DFT results

We ran r2SCAN+U on Ra$_2$Cu$_3$O$_5$ (space group Cmmm, no. 65) and found that its crystallographic density D$_x$ is 7.54 g/cm^3 and its formation energy with respect to competing phases is 43 meV/atom.
When Ni2Ge (space group P63/mmc) is calculated with r2SCAN, the magnetic moment per atom is 0.00 μ_B/atom.
We ran r2SCAN on Al$_2$SnO$_5$ (space group Pnnm, no. 58) and found that its V/N is 12.5 Å³/atom.
When P$_4$Se$_5$ (space group P2$_1$, no. 4) is calculated with DD-RSH-CAM with spin-orbit coupling, the computed band gap E$_g$ is 2.55 eV.
We ran r2SCAN+rVV10 on a Na$_2$CuP(110) slab (space group Cmcm, no. 63) and found that its γ$_{surf}$ is 0.63 J m⁻².
When LiMgCd (space group Cmcm) is calculated with r2SCAN, the heat of formation is -0.20 eV per atom.
When Cu$_2$SiSe$_3$ (space group P3$_1$, no. 144) is calculated with r2SCAN, of the electrons alone, at long wavelengths, the optical birefringence is 0.129 and the optical refractive index is 3.189.
We ran r2SCAN on Ba6CuAg (space group P-31c) and found that its maximum local magnetic moment is 0.02 Bohr magnetons, its magnetization is 0.00 T and its abs((N_↑ − N_↓)/(N_↑ + N_↓)) at E$_F$ is 0.00 %.
When monoclinic Ba$_2$BiTaO$_6$ is calculated with r2SCAN, the high-frequency dielectric constant ε$_∞$ is 5.14, the min. optical phonon freq. (Γ point) is 56 cm^-1 and the highest Γ-point phonon frequency including LO–TO splitting is 774 cm^-1.
We ran r2SCAN, from the optical spectrum on Ni$_8$Pd$_3$As$_4$ (space group Fm$\bar{3}$m, no. 225) and found that its intraband plasma frequency is 1.19 eV.
When La$_2$Pd$_2$O$_7$ (space group Fd$\bar{3}$m, no. 227) (temperature: 300, mass of: La, mass: 45.0) is calculated with Boltzmann equation in r2SCAN, with La's mass set to 45, the relative coherence contribution to the lattice thermal conductivity at 300 K (BTE, r2SCAN, one element's mass changed) is 5.61 %, the Γ$_{4ph}$/Γ$_{total}$ of heat-carrying phonons at 300 K (r2SCAN, BTE, mass of one element changed) is 4.5 %, the mean free path above which phonons carry half of the heat at 300 K (Boltzmann transport equation, r²SCAN, altered mass for one element) is 80.6 nm, the κ$_{ph}$,a (300 K, r2SCAN BTE, modified mass for one atomic species) is 10.61 W/m·K, the b-direction κ$_{ph}$ at 300 K from the Peierls–Boltzmann equation at the r²SCAN level, with one element assigned a different atomic mass is 10.61 W/m·K and the c-axis lattice thermal conductivity at 300 K from the Boltzmann transport equation in r2SCAN with the atomic mass of one element altered is 10.61 W/m·K.
We ran r2SCAN+U on MnAsO$_4$ (space group P2$_1$/c, no. 14) and found that its energy lowering from the most stable collinear to a spiral spin structure is 0.0 meV per magnetic atom, its magnitude of the spin-spiral wave vector q is 0 ° per nm, its deviation from collinearity of the nearest mutually rotated spins in the spin spiral is 0.00 deg and its relative reduction in the energy cost of a spin twist due to competing magnetic couplings is 10 %.
When LaAgO$_2$ (space group R$\bar{3}$m, no. 166) is calculated with Boltzmann equation in the hybrid HSE06, the off-diagonal fraction κ$_{OD}$/κ$_L$ at 300 K from phonon Boltzmann transport at the HSE06 level is 0.88 %, the lattice thermal conductivity anisotropy ratio κ$_{max}$/κ$_{min}$ at 300 K (BTE, HSE06) is 1.53, the lattice contribution to the thermal conductivity at 300 K, minimized over direction (Boltzmann equation, HSE06 hybrid functional) is 11.92 W/m·K, the mean relative phonon linewidth at 300 K (BTE, HSE06) is 2.31 % and the κ$_l$,avg (HSE06, T = 300 K) is 14.03 W/m·K.
When laitakarite (Bi4Se3) (space group R-3m) is calculated with r2SCAN+D4, the incompressibility is 35 GPa.
When Ba3Sn2 (space group P43212) is calculated with AMSET without the carriers' screening of phonons (r2SCAN's bands fitted to HSE06's, with spin-orbit coupling), the ratio of POP to total scattering rate for holes in the pristine crystal at T = 900 K is 87 %, the p-type power factor anisotropy at 900 K (AMSET, best-axis peak over worst-axis value at the same doping) is 2.5, the AMSET best-axis power factor S²σ at optimal hole doping at 900 K is 6.5 μW/(cm K²), the AMSET-predicted p-type electrical conductivity at a carrier density of 10¹⁹ cm⁻³ and T = 900 K is 6 S/cm and the AMSET carrier mobility at a p-type doping level of 10¹⁹ cm⁻³ and T = 900 K is 2 cm2/V·s.
When LaTh$_3$N$_4$ (space group Cmmm, no. 65) (element: Th) is calculated with r2SCAN, harmonic, the square root of the one-axis MSD of thorium atoms at 298 K calculated with the r²SCAN functional is 0.06 Å.
When Dy$_2$V$_2$O$_7$ (space group Fd$\bar{3}$m, no. 227) is calculated with r2SCAN, the incompressibility is 216 GPa.
When Ga$_4$SnSb$_2$Te (space group I$\bar{4}$, no. 82) (temperature: 300) is calculated with r2SCAN+rVV10, the max. principal κ$_L$ (300 K, BTE, r2SCAN) is 13.18 W/m·K, the isotope-pure κ$_{ph}$ at T = 300 K, averaged over directions (BTE, r2SCAN) is 13.17 W/m·K, the r2SCAN BTE 4ph share of heat-carrying phonon scattering at T = 300 K is 12.0 %, the mean free path above which phonons carry half of the heat at 300 K (Boltzmann transport, r²SCAN) is 157.6 nm, the lattice thermal conductivity along the a axis at 300 K from the Boltzmann transport equation with r2SCAN is 13.18 W/m·K and the κ$_{lat}$,b (300 K, BTE, r2SCAN) is 13.18 W/m·K.
When FeUO$_4$ (space group Pca2$_1$, no. 29) is calculated with r2SCAN+U, the V/N is 12.7 Å³/atom. Experimentally, FeUO4 (Pbcn) has a volume of 12.42 Å³/atom (diffraction).
When CaRuGe (space group P4/nmm, no. 129) is calculated with r2SCAN, the λ⟨ω²⟩ (r2SCAN, with any SOC correction) is 76 meV² and the logarithmic average phonon frequency ω$_{log}$ in r2SCAN, including any spin-orbit correction is 15.3 meV.
We ran r2SCAN+rVV10 on Sc$_4$Ga$_4$O$_{11}$ (space group P1, no. 1) and found that its magnetic moment per atom is 0.00 μ_B/atom.
We ran perturbation theory (r2SCAN) on Li2SiSe3 (space group Cmc21) and found that its electronic dielectric constant supplied to AMSET is 4.7.
We ran r2SCAN on an Yb$_3$Sn$_5$(110) slab (space group Cmcm, no. 63) and found that its workfunction is 4.33 eV.
When MgCdZn$_2$Te$_4$ (space group I$\bar{4}$2m, no. 121) is calculated with strained cells' stresses (r2SCAN+rVV10), the longitudinal (P-wave) modulus fed into AMSET is 69 GPa.
When Zr$_4$TaC$_4$ (space group I4/m, no. 87) is calculated with r2SCAN, the crystallographic density D$_x$ is 7.81 g/cm^3, the formation energy with respect to competing phases is 73 meV/atom, the cohesive energy E$_c$ is 7.66 eV per atom and the density of states at the Fermi level is 0.44 per eV per atom.
When Sc$_4$SbTe$_3$ (space group P6$_3$/mmc, no. 194) is calculated with r2SCAN, from the optical spectrum, the intraband plasma frequency is 2.82 eV.
When Pd$_3$S$_2$ (space group R32, no. 155) is calculated with linear response in r2SCAN, the electron-phonon mass enhancement parameter λ is 0.30.
We ran HSE06+D3 on GeTeSe (space group P2$_1$/m, no. 11) and found that its crystallographic density D$_x$ is 6.19 g/cm^3 and its formation energy with respect to competing phases is 71 meV/atom. Measurements on GeTeSe (α) find a density of 5.6 g/cm³.
We ran r2SCAN on YNi$_4$Zn$_8$ (space group I4/mmm, no. 139) and found that its magnetic moment per atom is 0.00 μ_B/atom.
When TmMn$_6$Sn$_6$ (space group P6/mmm, no. 191) is calculated with r2SCAN+DMFT at 600 K with a fixed double counting, paramagnetic, with an assumed rate for phonons, the dc resistivity ρ at T = 600 K (DMFT) is 228 μΩ-cm.
We ran Meep, on r2SCAN+rVV10 on PdTi$_3$Se$_6$ (space group R$\bar{3}$, no. 148) and found that its 365 nm extinction ratio as a wire-grid polarizer is 23.6 dB and its WGP transmittance at 365 nm is 66 %.
When Nb$_6$MoRu (space group I4/mmm, no. 139) is calculated with r2SCAN+rVV10, the V/N is 17.0 Å³/atom.